Compound  Space group  System  experimental value  Functional  Remark  Result
rutile NiF2  P42/mnm  -  ordered moment 2 μB (rutile, for Ni)  WC  -  largest spin moment on one atom 1.622 μB
westerveldite (FeAs)  -  -  ordered moment 0.5 μB (MnP type, for Fe, double-helical spin order)  revPBE  -  largest spin moment on one atom 1.188 μB
Ba2SrIrO6  Fm-3m  -  -  LAK  not the ground state  largest spin moment on one atom 1.788 μB
Ba3Fe2O5  Immm  -  -  r2SCAN  -  largest spin moment on one atom 3.550 μB
Eu3La3Ga2O10  Fmm2  -  -  PBEsol  -  largest spin moment on one atom 6.453 μB
KBi5V4O18  Cm  -  -  PBE+U  -  largest spin moment on one atom 0.000 μB
La2RuScO6  P4/mmm  -  -  PBE  doubtful  largest spin moment on one atom 0.508 μB
Na2CoGeO4  Pmn21  -2% isotropic strain within the (100) plane  unstrained Na2CoGeO4 (phase not stated): ordered moment 3 μB (for Co, 1.2 K)  PBEsol  -  largest spin moment on one atom 2.484 μB; energy relative to the unstrained cell 5.256 meV/atom; mean in-plane stress, positive in tension -2.984 GPa
NiPd2Zn  P4/mmm  -  -  r2SCAN  doubtful  largest spin moment on one atom 0.710 μB
Li2MgMn3O8  R-3m  -  Li2MgMn3O8 (cation-ordered cubic spinel, P4332): ordered moment 3 μB (powder, for Mn, 1.8 K, SQUID magnetisation isotherm up to 7 T)  PBE  -  largest spin moment on one atom 2.874 μB
SrMnBi2  I-4m2  +2.25% uniaxial deformation along [110]  unstrained SrMnBi2 (I4/mmm): ordered moment 3.75 μB (single crystal, for Mn, 10 K, single-crystal neutron diffraction)  r2SCAN  -  largest spin moment on one atom 4.101 μB
RbLi7Co2O6  C2/m  -  -  PBE+U  -  largest spin moment on one atom 2.570 μB
Sc2Cr4Si5  Ibam  -  -  PBE  -  largest spin moment on one atom 0.530 μB
BaYNiO4  Pnma  -  -  r2SCAN  -  largest spin moment on one atom 0.900 μB
Fe3CoZr2O8  C2/c  -  -  r2SCAN  -  largest spin moment on one atom 3.610 μB
SrMnSbF  P4/nmm  -0.75% isotropic strain within the (001) plane  -  PBEsol  -  largest spin moment on one atom 3.491 μB; energy relative to the unstrained cell 0.621 meV/atom; mean in-plane stress, positive in tension -0.567 GPa